Crystal  Symmetry  Case  Functional  Remark  Result  lab value
Ga6N5As  R32  under 4.5 GPa pressure  rev-vdW-DF2  -  mean atomic volume 14 Å³/atom  -
rutile SnO2  P42/mnm  +1.6% biaxial strain in the (001) plane  rigid-ion Morse (force field)  without LO-TO splitting  highest phonon wavenumber at q = 0 (without LO–TO splitting) 821 cm^-1  unstrained SnO2 (rutile, P42/mnm): highest zone-centre phonon = 776 cm⁻¹ (single crystal, B2g, Raman)
ordered Sc0.25Ga0.25Al0.5N  Pm  -  r²SCAN  -  CBM effective mass 0.32 mₑ  -
ZrSiS  P4/nmm  under 6 GPa pressure  GGA-PBEsol  without LO-TO splitting  highest phonon wavenumber at q = 0 (without LO–TO splitting) 391 cm^-1  ZrSiS (tetragonal PbFCl-type, P4/nmm) at ambient pressure: highest zone-centre phonon = 347 cm⁻¹ (single crystal, 300 K, Raman spectroscopy)